## RbBa2TlI6 (space group R3)
r2SCAN results
V/N: 54.0 Å^3/atom

## α-germanium telluride (space group R3m, No. 160), under biaxial strain of +0.5% in the (0001) plane
PET-MAD-S 1.6 (machine-learned potential) results
V/N: 27.9 Å^3/atom
lab value: unstrained GeTe (Fm-3m): volume 27.16 Å³/atom (diffraction)

## InAlBP3 (space group Cm), +2.4% uniaxial strain along [010]
PBEsol+D3 results
V/N: 18.7 Å^3/atom

## AcAg2BS4 (space group I222)
SevenNet-0 (machine-learned potential) results
V/N: 20.2 Å^3/atom

## InAl3Sb4 (space group R3m)
PET-MAD-S 1.6 (machine-learned potential) results
V/N: 30.8 Å^3/atom

## Y2SnSe4 (space group C2/m, No. 12)
r2SCAN results
V/N: 29.7 Å^3/atom

## BaRu2Sb2 (space group I4/mmm, No. 139)
HSE06 results
V/N: 23.9 Å^3/atom

## SrO (strontium oxide) (space group P63/mmc, No. 194)
PBEsol results
V/N: 16.6 Å^3/atom
lab value: SrO (Fm-3m): volume 14.99 Å³/atom (diffraction)

## SrPdBi2O6 (space group R3, No. 146)
r2SCAN results
V/N: 15.0 Å^3/atom

## gamma-germanium nitride (space group Fd-3m, No. 227)
PBEsol results
V/N: 10.0 Å^3/atom

## Cd5ZnTe3SSe2 (space group Cm, No. 8)
PBEsol results
V/N: 29.3 Å^3/atom

## CoNiAgIr (space group Pmm2, No. 25)
PBEsol results
V/N: 13.2 Å^3/atom

## Sb4Se4ICl3 (space group Cm, No. 8)
rVV10 results
V/N: 30.3 Å^3/atom

## TiZrNi (space group I4mm)
LDA results
V/N: 15.4 Å^3/atom

## Cs3BrI2 (space group P-3m1, No. 164)
SevenNet-l3i5 (machine-learned potential) results
V/N: 57.2 Å^3/atom

## magnesium aluminate spinel (space group Fd-3m, No. 227), under biaxial strain of -2% in the (110) plane
PBEsol results
V/N: 9.3 Å^3/atom
lab value: unstrained MgAl2O4 (Fd-3m): volume 9.42 Å³/atom (diffraction)

## Ac2NOBr (space group I-4m2, No. 119)
SevenNet-0 (machine-learned potential) results
V/N: 25.1 Å^3/atom

## Cd3HgSe4 (space group I-42m, No. 121)
WC results
V/N: 28.3 Å^3/atom

## TiNb2Si2 (space group P4/mbm)
SOGGA11 results
V/N: 15.9 Å^3/atom

## InGaN2 (space group R3m, No. 160)
GFN1-xTB (tight binding) results
V/N: 14.9 Å^3/atom

## YAgSe2 (space group P212121)
HSE06 results
V/N: 25.0 Å^3/atom

## CaC2-type barium peroxide
HSE06 results
V/N: 16.5 Å^3/atom
lab value: volume 16.33 Å³/atom (diffraction)

## MgBeSi2As4 (space group I-4, No. 82)
HSE06 results
V/N: 21.1 Å^3/atom

## Zn3GaO4 (space group I-42m, No. 121)
LDA results
V/N: 11.8 Å^3/atom